[DFT (LDA)] magnesium lead oxide (Mg₂PbO₄) (Fd-3m): average electron effective mass = 0.19 m₀
[DFT (LDA)] elemental lithium (Fm-3m): average volume per atom = 19.2 Å³ per atom; vs observed: volume = 21.35 Å³/atom (diffraction)
[PET-OMat-S (machine-learned potential)] PtPd3Ge4 (Pm), neutral Ge-on-Pt antisite, 32-atom cell, from the pure elements: defect formation energy = 2.20 eV
[DFT-PBEsol] PdPTe (Cm): density of states within about 0.4 eV of the Fermi energy = 0.414 states/eV per atom